* CoPdNiSi6 (Imm2, orthorhombic): r²SCAN volume 13.6 Å³ per atom
* InGa2ScN4 (P3m1, trigonal): PBEsol (remark: without LO-TO splitting) highest zone-center phonon 678 cm⁻¹
* InAlPBi (R3m, rhombohedral), -4.5% biaxial strain in the (0001) plane, other dimensions held: MACE-MPA-0 (machine-learned potential) energy relative to the unstrained cell 53.19 meV/atom, mean in-plane stress, positive in tension -7.175 GPa
* Zr2Sn2SSe7, isolated sheet, +2.4% uniaxial strain in its plane, at right angles to a shortest lattice vector, other dimensions held: PET-MAD-S 1.6 (machine-learned potential) energy relative to the unstrained cell 4.075 meV/atom, uniaxial stress, positive in tension 1.296 N/m
* rocksalt SnS: RPBE volume 25.8 Å³ per atom; vs experiment: volume 24.39 Å³/atom (diffraction)
* PdNiSi2 (Pmc21, orthorhombic): r²SCAN formation energy -0.48 eV per atom
* TiSiO4 (P2, monoclinic), +3% uniaxial strain along [001], other dimensions held: PBEsol (remark: without LO-TO splitting) highest zone-center phonon 1125 cm⁻¹
* Rb3BrI2 (P4/mmm, tetragonal): LDA formation energy -1.89 eV per atom